Q: What does r2SCAN+rVV10 give for the copper tin antimonide CuSn2Sb3 (I-4m2)?
A: The shear modulus is 20 GPa and the Young modulus is 53 GPa.

Q: What does DFT-HSE06 give for the bismuth indium oxide BiInO2 (P6_3/mmc)?
A: The calculated band gap is 0.00 eV.

Task: estimate the DFT-r2SCAN result for Cd1 Hg7 Mg8 S32 Zn16(100) (P-42m).
Answer: surface formation energy 0.59 J m⁻²

Task: estimate the DFT-r2SCAN result for the cadmium zinc oxide CdZn2O3 (Cmc2_1).
Answer: shear modulus 31 GPa and Young modulus 87 GPa

Task: estimate the DFT-r2SCAN result for the dysprosium tin telluride Dy4SnTe3 (I4/mmm).
Answer: compression modulus 65 GPa

Task: estimate the DFT-r2SCAN result for the cobalt aluminum silicide Co2AlSi2 (P-3m1).
Answer: equilibrium crystal shape (ECS) elongation 1.03, flatness of the crystal's equilibrium form 1, area fraction of the dominant facet family in the Wulff shape 39 %, surface energy weighted by Wulff facet area fractions 1.83 J m⁻², E_form (5 nm NP) -0.272 eV/atom and equilibrium crystal shape (ECS) sphericity Ψ 0.92

Task: estimate the r2SCAN, against HSE06's band edges result for tantalum in an interstitial position in indium aluminum oxide In3AlO6 (R-3).
Answer: depth ΔE of the deepest defect level from the closer of Ec and Ev 0.97 eV

Task: estimate the DFT-r2SCAN result for Ag2CdGeS4 (Pna21).
Answer: magnetic moment per atom 0.00 μB/atom

Q: What does DFT-r2SCAN give for the (21-31) surface of CaLa3AlS7 (P63)?
A: The surface formation energy is 0.69 J m⁻².

Task: estimate the a search for surface states (r2SCAN) result for the lanthanum yttrium oxide La3YO6 (Ia-3).
Answer: calculated extension of empty surface states into the gap from the conduction band edge 0.07 eV, calculated intrusion of filled surface bands into the bulk gap 0.32 eV and calculated combined extension of occupied and unoccupied surface states into the gap 0.39 eV

Task: estimate the DFT-HSE06 result for silver zirconium phosphate (AgZr2(PO4)3) (R-3c).
Answer: calculated Eg^dir 5.77 eV

Task: estimate the DFT-r2SCAN result for a neutral oxygen vacancy in strontium lead titanium oxide SrPbTi2O6 (Amm2) (oxygen chemical potential at its upper limit).
Answer: defect formation enthalpy ΔHf 5.16 eV

Q: What does G₀W₀@r2SCAN (with r2SCAN's spin-orbit coupling added) give for Bi2 O5 S1 (P1)?
A: The calculated Eg^dir (G0W0+SOC) is 3.82 eV and the calculated G0W0+SOC direct–fundamental gap difference is 0.67 eV.

Task: estimate the r2SCAN, quasi-harmonic to first order result for the yttrium nickel germanide YNi4Ge2 (P4_2/mnm).
Answer: average linear CTE at 300 K (r2SCAN) 11.7 10⁻⁶/K, r2SCAN average linear TEC in the range 300–1000 K 12.4 10⁻⁶/K, average Grüneisen parameter at 300 K (r2SCAN) 1.87 and αV BT (300 K, r²SCAN) 5.32 MPa/K

Q: What does DFT-r2SCAN give for intermetallic NiZnGa (Pnma)?
A: The shear modulus is 51 GPa and the Young modulus is 136 GPa.

Q: What does DFT-HSE06 give for Be1 Cu2 S4 Si1 (I-42m) (elements: metals)?
A: The ΔE for the lowest-energy site swap of two unlike atoms is 0.21 eV.

Task: estimate the DFT-r2SCAN result for double perovskite Cs2NaInF6(111).
Answer: surface formation energy 0.41 J m⁻²

Task: estimate the r2SCAN+rVV10 result for the barium zinc oxide BaZn2O3 (Cmc2_1).
Answer: magnetic moment per atom 0.00 μB/atom

Q: What does DFT-r2SCAN give for ZnGeTeO6 (P312)?
A: The volume is 10.8 Å³ per atom.

Task: estimate the DFT-HSE06 result for Ra2MoO5 (P1).
Answer: magnetic moment per atom 0.00 μB/atom

Q: What does r2SCAN+U give for Co3 Cu3 O12 Te2 (I2_13)?
A: The density ρ is 6.13 g/cm3 and the energy relative to competing phases is 18 meV per atom.

Q: What does r2SCAN+rVV10 give for the bismuth indium selenide BiInSe3 (R3m)?
A: The volume is 27.2 Å³ per atom.

Q: What does HSE06+D3 give for β-GaS (P63/mmc)?
A: The calculated band gap is 2.18 eV.
In experiments on it, the band gap is 2.52 eV (layered hexagonal, photoconductivity spectroscopy).

Q: What does r2SCAN+D4 give for B15 Sb1 Se16 (Cm)?
A: The density ρ is 4.67 g/cm3 and the energy relative to competing phases is 147 meV per atom.